First-principles data

We ran PBE+D2 on Fe2OSe in P4/mmm (remark: not the ground state) and found that its formation energy is -0.46 eV per atom.
We ran LAK on Zr10AlGaSb6 in P-31m (remark: doubtful: it includes the strain energy of another functional's geometry) and found that its formation energy is -0.73 eV per atom.
We ran PET-OMat-S (machine-learned potential) on NbSiC2 in P3m1 and found that its formation energy is 0.07 eV per atom.
When AgIn2 in R3m is calculated with vdW-DF-cx (remark: doubtful: it includes the strain energy of another functional's geometry), the formation energy is 0.05 eV per atom.
We ran optB88-vdW on Li2Ga2SSe3 in P3m1 (remark: doubtful: it includes the strain energy of another functional's geometry) and found that its formation energy is -0.55 eV per atom.
When Mg3CdZn2Te6 in P3m1 is calculated with MACE-MPA-0+D3(BJ) (machine-learned potential), the formation energy is -0.58 eV per atom.
We ran PBE on FeCo2Ni2 in I4/mmm and found that its formation energy is 0.01 eV per atom.
When InBNP in P-6m2 is calculated with MACE-MPA-0 (machine-learned potential) (remark: doubtful: it includes the strain energy of another functional's geometry), the formation energy is 0.33 eV per atom.
We ran r2SCAN+rVV10 on HfSnSe4 in P-3m1 and found that its formation energy is -0.99 eV per atom.
When Nb4ZrN5 in R-3m is calculated with AM05 (remark: doubtful: it includes the strain energy of another functional's geometry), the formation energy is -1.44 eV per atom.
We ran MACE-MPA-0 (machine-learned potential) on AlSi2S6 in C222 (remark: doubtful: it relaxed to a cell whose proportions differ from the given one's by over 8%) and found that its formation energy is -0.47 eV per atom.
We ran LAK on BaSnZr2O6 in P4/mmm (remark: doubtful: it includes the strain energy of another functional's geometry) and found that its formation energy is -3.09 eV per atom.
We ran r2SCAN+D4 on β-silicon nitride and found that its formation energy is -1.39 eV per atom. In the lab, it shows a formation enthalpy of -828 kJ/mol (powder, 298.15 K, fluorine combustion calorimetry).
When CdMnTe2 in I-42d is calculated with PET-OMat-S (machine-learned potential) (remark: not the ground state), the formation energy is -0.29 eV per atom.
When Nb2W3 in Fmmm is calculated with PET-MAD-S 1.6 (machine-learned potential), the formation energy is -0.04 eV per atom.
We ran LDA on Ta3Co3Ge2Si in P-6 (remark: doubtful: it includes the strain energy of another functional's geometry) and found that its formation energy is -0.52 eV per atom.
When HgMgS2 in P3m1 is calculated with MACE-MPA-0 (machine-learned potential), the formation energy is -0.77 eV per atom.
When Ba2SrHf3O9 in P4/mmm is calculated with PBEsol, the formation energy is -3.51 eV per atom.
When Zr3Si3N8 in Pm is calculated with PBE (remark: doubtful: it includes the strain energy of another functional's geometry), the formation energy is -1.01 eV per atom.
We ran PBEsol on Hf2ZrMoN4 in P2/m and found that its formation energy is -1.59 eV per atom.
We ran LDA on a two-dimensional (2D) nanosheet of ordered MoS1.5Se0.5 and found that its formation energy is -0.96 eV per atom.
We ran PBE on SrAg4BaO4 in C2 and found that its formation energy is -1.15 eV per atom.
When CdGeO2 in P4mm is calculated with rev-vdW-DF2, the formation energy is -0.97 eV per atom.
We ran PBE on pyrochlore yttrium pyrogermanate in Fd-3m and found that its formation energy is -2.62 eV per atom.
When TaCrMoC3 in P3m1 is calculated with r2SCAN, the formation energy is -0.21 eV per atom.
We ran PET-OMat-S (machine-learned potential) on iron palladium (FePd) in R-3m and found that its formation energy is 0.00 eV per atom.
We ran PBE on Cs2Ag2Br5I in Fmm2 and found that its formation energy is -1.00 eV per atom.
We ran PBE on Er8CoGa3 in P63mc and found that its formation energy is -0.42 eV per atom.
When gallium arsenide (GaAs) in P6_3/mmc is calculated with PBEsol, the formation energy is -0.03 eV per atom. In the lab, GaAs (F-43m) shows a formation enthalpy of -17.7 kcal/mol (298 K).
When Cu4SnP4 in P-43m is calculated with PET-MAD-S 1.6 (machine-learned potential), the formation energy is 0.11 eV per atom.
When SnCSi in C2/m is calculated with LDA (remark: doubtful: it includes the strain energy of another functional's geometry), the formation energy is 0.49 eV per atom.
We ran PBE on TaNb7P8 in Fmm2 (remark: doubtful: it includes the strain energy of another functional's geometry) and found that its formation energy is -1.02 eV per atom.